Simulation summary

DFT-PBEsol run on Hf3Zr2NbN6 (P3m1, trigonal) finished: density of states within about 0.4 eV of the Fermi level = 0.283 states/eV per atom, shear modulus (Hill average) = 169.8 GPa, Young's modulus (Hill average) = 424.4 GPa, elastic constant C11 = 536.8 GPa, elastic constant C12 = 153.0 GPa, elastic constant C13 = 149.4 GPa
RS-DDH run on InWN3 (Pmc2_1, orthorhombic) finished: theoretical smallest direct gap = 1.664 eV, median energy of the optical transitions = 4.412 eV
DFT-r2SCAN run on Sr3Cu2Zn2As4 (P-3m1) finished: lattice constant a = 4.240 Å, lattice constant c = 15.83 Å, density = 5.528 g/cm³, mean distance to the nearest neighbour = 2.685 Å
BEEF-vdW run on Ag2P2S7 (C2/m, monoclinic) (remark: doubtful: it includes the strain energy of another functional's geometry) finished: formation energy = 0.0 eV/atom
DFT (LDA) run on Mg2ZnBN3 (P6_3/mmc, hexagonal), (0001) in-plane biaxial strain of -0.75% finished: hole mass (harmonic mean over directions) = 0.478 m_e
DFT-r2SCAN run on LaFePdSb2 (P4/nmm, tetragonal) finished: theoretical band gap = 0.0 eV
DFT-HSE06 run on ScCrW4 (Cm, monoclinic), at a pressure of 6 GPa finished: volume = 15 Å³/atom
OFR2 run on HfTaSnS6 (Cm, monoclinic), in the unit cell of HfVSnS6 finished: density of states within about 0.2 eV of the Fermi level = 0.232 states/eV per atom
DFT-r2SCAN run on LiFeBr2I2 (C2, monoclinic) finished: largest spin moment on one atom = 3.802 μB
DFT-HSE06 run on MgHgMn2Te4 (R3m, rhombohedral) (remark: not the ground state) finished: elastic constant C44 = 11.90 GPa, largest spin moment on one atom = 4.693 μB, Poisson's ratio (Hill average) = 0.344, longitudinal speed of sound in a polycrystal = 3.339 km/s, transverse speed of sound in a polycrystal = 1.628 km/s, elastic Debye temperature = 168.5 K
DFT-PBEsol run on RuW3Ni2Cu2Al8 (Fmmm, orthorhombic) finished: elastic Debye temperature = 380.9 K
DFT-HSE06 run on ZnSb2 (P-3m1), on the lattice of CdSb2 finished: density of states within about 0.2 eV of the Fermi level = 0.346 states/eV per atom, mean Fermi velocity = 9.398 10⁵ m/s
DFT-r2SCAN run on La2RhIn8 (P4/mmm, tetragonal) finished: density = 7.762 g/cm³, mean distance to the nearest neighbour = 3.081 Å, lattice constant a = 4.726 Å, lattice constant c = 12.45 Å, mean distance from the Rh site to its 8 nearest neighbours = 2.780 Å; vs measured: a = 4.698, c = 12.344 Å (293 K, diffraction)
DFT-r2SCAN run on Rh4CuAl3 (R-3m, rhombohedral) finished: density of states within about 0.2 eV of the Fermi level = 0.346 states/eV per atom
DFT-r2SCAN run on CoB (I4_1/amd, tetragonal), biaxially strained by +1% in the (001) plane, cell otherwise fixed finished: mean distance to the nearest neighbour = 1.927 Å, shortest distance from B to its first shell of neighbours = 1.810 Å, longest distance from B to its first shell of neighbours = 1.810 Å
DFT-HSE06 run on Ge3Si2C (P3m1), +4.5% shear strain between [11-20] and [0001] finished: theoretical band gap = 0.0 eV
WC run on CaHF (P4/nmm, tetragonal) finished: onset of strong absorption (10 per μm) = 4.120 eV, reflectance at 589 nm = 8.518 %, refractive index at 589 nm = 1.824, extinction coefficient at 589 nm = 0.000, refractive index at 193 nm = 1.438, extinction coefficient at 193 nm = 0.779
DFT (LDA) run on Co2Ni2GeSi (P4mm, tetragonal) (remark: doubtful: it includes the strain energy of another functional's geometry) finished: formation energy = -0.3 eV/atom
DFT-PBEsol run on LiYbAg2P2 (P-3m1, trigonal) finished: volume = 17 Å³/atom
DFT-r2SCAN run on Co2HfSi2 (I4/mmm, tetragonal) finished: formation energy = -0.7 eV/atom
DFT-HSE06 run on gamma-TeO2 (P2_12_12_1, orthorhombic), uniaxial [001] strain of +2%, laterally clamped finished: mean distance to the nearest neighbour = 1.862 Å, shortest distance from O to its first shell of neighbours = 1.849 Å, longest distance from O to its first shell of neighbours = 2.073 Å
rev-vdW-DF2 run on N (C2/m, monoclinic), at a pressure of 0.5 GPa (remark: doubtful) finished: hole mass (harmonic mean over directions) = 5.083 m_e
DFT-PBEsol run on Cu2CdSnS4 (C2) finished: volume = 21 Å³/atom
DFT-HSE06 run on B2 NiMn (Pm-3m), +0.5% biaxial strain in the (001) plane finished: density of states within about 0.2 eV of the Fermi level = 0.124 states/eV per atom, spin polarisation near the Fermi level = 99.99 %, largest spin moment on one atom = 3.990 μB
DFT-r2SCAN run on IrAl2BiO8 (Cmmm, orthorhombic) finished: density = 7.634 g/cm³, mean distance to the nearest neighbour = 1.926 Å, lattice constant a = 6.382 Å, lattice constant b = 6.430 Å, lattice constant c = 6.182 Å, mean distance from the Al site to its 6 nearest neighbours = 1.927 Å
DFT-r2SCAN run on Rb2Sb2SSe3 (P1, triclinic) finished: theoretical band gap = 1.7 eV
DFT-PBEsol run on RbInAs (C2/m) finished: lowest optical phonon at the zone centre (negative if imaginary) = 58.43 cm⁻¹
DFT-PBEsol run on PtLi7 (Fm-3m, cubic), (001) in-plane biaxial strain of +1% finished: energy relative to the unstrained cell = 0.111 meV/atom, mean in-plane stress, positive in tension = 0.154 GPa
N12-SX run on Lu2S3 (R-3m, rhombohedral) finished: theoretical band gap = 3.0 eV; vs measured: Lu2S3 (R-3c): band gap = 3.44 eV (295 K, optical absorption edge)
GFN1-xTB (tight binding) run on BN (Fmm2, orthorhombic), applied [100]–[010] shear of +1.5% finished: energy relative to the unstrained cell = 0.005 meV/atom, shear stress = 0.010 GPa
DFT-r2SCAN run on B11 TiAu (P4/nmm, tetragonal), (001) in-plane biaxial strain of +2% finished: lattice constant a = 3.394 Å, lattice constant c = 5.957 Å, density = 11.85 g/cm³, mean distance to the nearest neighbour = 2.743 Å, shortest distance from Ti to its first shell of neighbours = 2.743 Å, longest distance from Ti to its first shell of neighbours = 3.394 Å; vs measured: unstrained TiAu (P4/nmm): a = 3.335, c = 6.028 Å
DFT-r2SCAN run on Ni6AlTe2 (I4mm, tetragonal) finished: volume = 14 Å³/atom